First-principles data

Co$_4$Al$_3$Ni in Immm (cell parameters taken from Co$_4$Pt$_3$Ni) was studied in PBEsol+DMFT, where its maximum long-time d-shell magnetic moment in the paramagnetic phase equals 0.796 μ_B, its largest equal-time local magnetic moment of any d shell equals 1.576 μ_B and its m*/m$_{band}$ equals 2.302.
C10Br8N2 in P21/c (at 2 GPa) was studied in DFT (LDA), where its average volume per atom equals 17.2 Å³/atom.
Within revM06, LiCd$_2$GaTe$_4$ in I-4 is found to have a calculated energy band gap of 3.23 eV.
Within evGW@r2SCAN, CoRh$_3$As$_4$S$_4$ in R3 is found to have a calculated energy band gap of 1.83 eV.
Rh$_3$PtCu$_3$ in R3m was studied in DFT-r2SCAN (remark: doubtful: it includes the strain energy of another functional's geometry), where its formation energy equals 0.04 eV per atom.
Within HSE12s, Sc$_4$ZrCd$_5$ in P4/mmm is found to have a calculated energy band gap of 0.00 eV.
Within DFT-r2SCAN, MgTiF6 in Fm-3m is found to have a calculated energy band gap of 5.14 eV.
Zn$_2$PtO$_4$ in Imma (Imma atomic arrangement with 62% mixed pairs) was studied in DFT-PBEsol, where its density of electronic states g(E) within roughly 0.4 eV on either side of the Fermi level equals 0.504 states/eV per atom and its relative energy vs. Cmmm ordering equals 336.4 meV per atom.
SnPb$_2$O$_4$ in Pmc2$_1$ was studied in DFT-r2SCAN, where its formation energy equals -1.23 eV per atom.
Sn3Pb3STe5 in Cm (-2.4% biaxial strain in the (001) plane, other dimensions held) was studied in DFT-HSE06 (remark: doubtful: two programs disagree under PBEsol), where its energy difference ΔE with respect to the unstrained lattice equals 11.56 meV per atom.
Within DFT-PBEsol, NaZnP in P-6m2 is found to have a bulk modulus B$_0$ of 46 GPa.
Within optB88-vdW, Ca$_2$Ir$_4$ZnPb$_3$ in P-4m2 (remark: doubtful: it includes the strain energy of another functional's geometry) is found to have a formation energy of -0.10 eV per atom.
Gd$_4$SnPTe$_2$ in Imma (C2/m atomic arrangement with 46% mixed pairs) was studied in DFT-PBEsol, where its magnetization M equals 3.48 μ_B/atom.
Within DFT-HSE06, Ce$_4$Pt$_3$Au in Pmm2 is found to have a calculated energy band gap of 0.00 eV.
ScNi$_3$Si$_2$ in P6/mmm (cell parameters taken from YNi$_3$Si$_2$) was studied in BEEF-vdW, where its density of electronic states g(E) within roughly 0.2 eV on either side of the Fermi level equals 0.791 states/eV per atom and its max. atomic spin moment m$_s$ equals 0.000 μ_B.
Sn$_2$Ge$_5$Se$_7$ in R-3m (under biaxial strain of -3% in the (0001) plane) was studied in MACE-MPA-0 (machine-learned potential), where its average volume per atom equals 23.4 Å³/atom.
UCo2In in Fm-3m was studied in DFT-PBEsol (remark: doubtful), where its density of electronic states g(E) within roughly 0.2 eV on either side of the Fermi level equals 1.519 states/eV per atom and its max. atomic spin moment m$_s$ equals 1.264 μ_B.
L10 NiFe in P4/mmm was studied in DFT-PBEsol (remark: not the ground state), where its average volume per atom equals 10.6 Å³/atom. In experiments on NiFe (P4/mmm), the volume is 11.49 Å³/atom (diffraction).
Within DFT-PBEsol, PtCd$_{15}$ in P-6m2 is found to have a density of electronic states g(E) within roughly 0.4 eV on either side of the Fermi level of 0.244 states/eV per atom.
K$_2$Li$_4$Ac$_2$BiSb$_3$ in Cm (cell parameters taken from Rb$_2$Li$_4$Ac$_2$BiSb$_3$) was studied in DFT-HSE06, where its calculated energy band gap equals 1.10 eV.
Ta$_2$VSiC$_4$ in P3m1 was studied in DFT-HSE06, where its density of electronic states g(E) within roughly 0.2 eV on either side of the Fermi level equals 0.155 states/eV per atom.
YbAsO$_4$ in I4$_1$/amd (uniaxially strained by +3% along [001]) was studied in MS2 (remark: doubtful), where its hole conductivity effective mass (directional harmonic mean) equals 2.573 m0.
HfNi$_2$Al$_5$ in I4/mmm ((001) plane strained biaxially by -4.5%, remaining dimensions unchanged) was studied in CHGNet 0.3.0 (machine-learned potential), where its energy difference ΔE with respect to the unstrained lattice equals 54.56 meV per atom and its average in-plane normal stress (+ tensile, − compressive) equals -15.17 GPa.
In$_5$BAs$_6$ in Pm was studied in r2SCAN+rVV10, where its reflectance R at λ = 589 nm equals 37.27 %, its refractive index at 589 nm equals 3.797, its extinction coefficient at 589 nm equals 1.097, its refractive index at 193 nm equals 1.237 and its extinction coefficient at 193 nm equals 2.478.
Within DFT-r2SCAN, Y$_6$ScInN$_8$ in C2/m (under biaxial strain of -1% in the (001) plane) is found to have a longest center-to-vertex distance in the Sc coordination polyhedron of 2.357 Å and a strain perpendicular to the (001) plane of 0.548 %.
ordered FeTe$_{0.5}$Se$_{0.5}$S in Pm (under 4 GPa pressure) was studied in PET-OMat-S (machine-learned potential), where its average volume per atom equals 16.1 Å³/atom.
Within rev-vdW-DF2, WV$_2$Se$_4$Te$_2$ in P3m1 (spin-restricted) is found to have a calculated energy band gap of 0.00 eV.
Within r2SCAN+D3(BJ), C$_{18}$H$_{12}$N$_4$ in P-1 (at p = 0.5 GPa) is found to have a calculated energy band gap of 1.58 eV.
HfTa$_4$C$_3$N in Cm (uniaxial ε_[100] = +1%, ε$_⊥$ = 0) was studied in LDA (VWN), where its density of electronic states g(E) within roughly 0.2 eV on either side of the Fermi level equals 0.441 states/eV per atom.
CaCdPH in P6$_3$mc was studied in SevenNet-l3i5 (machine-learned potential), where its bulk modulus B$_0$ equals 53 GPa.
PrAgAl3 in I4mm was studied in DFT-PBEsol (remark: doubtful), where its length of lattice vector c equals 11.06 Å.
Within rVV10, C10HgMn2O10 in P-1 (+1.5% biaxial strain in the (010) plane) is found to have an energy difference ΔE with respect to the unstrained lattice of 0.415 meV per atom and an average in-plane normal stress (+ tensile, − compressive) of 0.281 GPa.